| Formula | Space group | Case | measured | Method | Workfunction [eV] |
|---|---|---|---|---|---|
| LaCoSi | No. 129 | (001)-oriented surface | LaCoSi (P4/nmm): work function 2.7 eV | PBEsol | 2.16 |
| Cs5Sc12O8N8 | P2/m | (001) surface | - | r²SCAN+rVV10 | 2.02 |
| Ti2TaC2N | No. 164 | (01-13)-oriented surface | - | r2SCAN | 3.63 |
| Pt2B | No. 63 | (021)-oriented surface | - | r²SCAN+rVV10 | 5.48 |
| MgOsB2 | No. 62 | (012)-oriented surface | - | r2SCAN | 3.93 |
| Zr2Rh2N | No. 164 | (01-13)-oriented surface | - | r2SCAN | 3.57 |
| HfV2N3 | No. 71 | (130)-oriented surface | - | r2SCAN | 2.82 |
| Fe8Ga | No. 164 | (0001)-oriented surface | - | r2SCAN | 4.47 |
| Th2U2Hf5P10 | P-1 | (-111) surface | - | r2SCAN | 3.97 |
| TaCoNi2 | No. 63 | (041)-oriented surface | - | r2SCAN | 4.81 |
| Mn7Si2B6 | No. 59 | (001)-oriented surface | - | r2SCAN | 4.22 |
| Mn3CoAs3 | No. 62 | (010)-oriented surface | - | r2SCAN | 3.65 |